Computed values

Within PBE0@PBE, a zinc-blende Si0.5Ge0.5(110) slab in F-43m, No. 216 (15.8 Å film, hydrogen-capped) is found to have an E_vac − E_CBM of 3.00 eV.
Within optB86b-vdW, a (001) slab of PbS (lead sulfide) (about 12 Å thick, with Sn for the outermost Pb) is found to have an E_vac − E_CBM of 3.67 eV.
Within DFT-PBEsol, a wurtzite gallium nitride(10-10) slab (11.0 Å film) is found to have an E_vac − E_CBM of 4.14 eV. When the (10-10) surface of GaN (P63mc) is measured, the electron affinity is 4.06 eV ((10-10) face, scanning tunnelling spectroscopy in vacuum).
a β-gallium oxide(100) slab in C2/m, No. 12 (18.2 Å film) was studied in DFT-PBEsol, where its E_vac − E_CBM equals 5.25 eV. Experimentally, it has an electron affinity of 4 eV (single crystal, (100) face, photoemission spectroscopy).
Within HSE06@PBE, a 2D sheet of SnSSe in P-3m1, No. 164 (2 layers) (remark: doubtful) is found to have an E_vac − E_CBM of 5.38 eV.
Within DFT (r2SCAN), a zinc-blende gallium phosphide(110) slab in F-43m, No. 216 (9.6 Å film) is found to have an E_vac − E_CBM of 4.36 eV. Experimentally, it has an electron affinity of 3.45 eV (single crystal, (110) face, cleaved surface, approximate preliminary value, photoemission).
Within DFT-PBEsol, an ordered Hf0.5Zr0.5O2(001) slab in P21/c, No. 14 (8.0 Å film) is found to have an E_vac − E_CBM of 3.02 eV.
A 2D sheet of Sb2Se2Te in R-3m, No. 166 (2 layers) was studied in PBE+D3, where its E_vac − E_CBM equals 4.63 eV.
Within DFT (r2SCAN), the (10-10) surface of SiSn in P63mc (3.7 Å film, hydrogen-capped) is found to have an E_vac − E_CBM of 3.33 eV.
Within vdW-DF, the (110) facet of strontium zinc nitride (SrZn2N2) in P2/m, No. 10 (10.2 Å film) is found to have an E_vac − E_CBM of 2.57 eV.
The (100) facet of potassium cadmium antimonide (KCdSb) in P4/nmm, No. 129 (14.4 Å film) was studied in DFT-PBEsol, where its E_vac − E_CBM equals 2.85 eV.
Within HSE06@PBE, a 2D sheet of ordered InTe0.5Se0.5 in P3m1, No. 156 (3 layers) (remark: doubtful) is found to have an E_vac − E_CBM of 4.49 eV.
Within HSEsol, the (11-20) facet of silver copper bromide (AgCuBr2) in R3m, No. 160 (8.4 Å film) is found to have an E_vac − E_CBM of 4.03 eV.
an alpha-germanium(111) slab (6.6 Å film, hydrogen-capped) was studied in DFT-PBE, where its E_vac − E_CBM equals 4.10 eV.
Within DFT-PBEsol, the (110) surface of anatase-type ZrO2 in I41/amd (8.5 Å film) is found to have an E_vac − E_CBM of 2.74 eV. In the lab, ZrO2 (phase not stated) shows an electron affinity of 2.07 eV.
Within DFT (LDA), the (11-20) surface of In2AlSb3 in P3m1 (4.5 Å film) is found to have an E_vac − E_CBM of 3.79 eV.